Measurements on Mg0.25Zn0.75O (alloy, P63mc) find a band gap of 3.83 eV (film, optical absorption). Calculations on O_i^{×} in ordered Mg0.25Zn0.75O [Pm] (simulation box of 32 atoms) with PBE0@PBE yield a computed widest band gap in the vicinity of the Fermi level of 4.096 eV and a computed E_gap (HOMO-LUMO) of 4.096 eV.

Experiment gives undoped SiO2 (amorphous, fused silica) a band gap of 8.9 eV. With DFT (PBEsol), we obtain for B_Si (site 1 of 4) in silica [P1] (on 1 of 8 sublattice sites) a computed widest band gap in the vicinity of the Fermi level of 5.350 eV and a computed E_gap (HOMO-LUMO) of 0.299 eV.

With DFT (PBEsol), we obtain for SnPbTe2 [R-3m] a computed widest band gap in the vicinity of the Fermi level of 0.235 eV and a computed E_gap (HOMO-LUMO) of 0.235 eV.

Calculations on MgAl2O4 [I41/amd] with DFT (PBE) yield a computed widest band gap in the vicinity of the Fermi level of 5.128 eV and a computed E_gap (HOMO-LUMO) of 5.128 eV.

With DFT (PBEsol), we obtain for N_O in lithium niobite [Cmcm] (6.25% N-doped, under -1% (11-20) epitaxial strain) (remark: doubtful) a computed widest band gap in the vicinity of the Fermi level of 1.168 eV.

Calculations on V_Ge^{×} in GeSi2N4 [Imma] (simulation box of 28 atoms) with PBEsol0 (remark: doubtful) yield a computed widest band gap in the vicinity of the Fermi level of 0.449 eV and a net spin magnetic moment per cell of 4 μB.

In experiments on YTaO4 (P2/c), the optical gap is 5.1 eV (at an unstated temperature, from absorption and luminescence, on a powder). With DFT (PBE), we obtain for Cl_O (4-fold site) in M'-yttrium tantalate [P2/c] (on 1 of 16 sublattice sites) a computed widest band gap in the vicinity of the Fermi level of 3.462 eV and a computed E_gap (HOMO-LUMO) of 0.440 eV.

In the lab, OsP2 (Pnnm) shows an optical gap of 1.2 eV (at 300 K, by optical reflectance, on a polycrystal). Calculations on marcasite-type OsP2 [Pnnm] with DFT-LDA yield a computed widest band gap in the vicinity of the Fermi level of 0.740 eV and a computed E_gap (HOMO-LUMO) of 0.740 eV.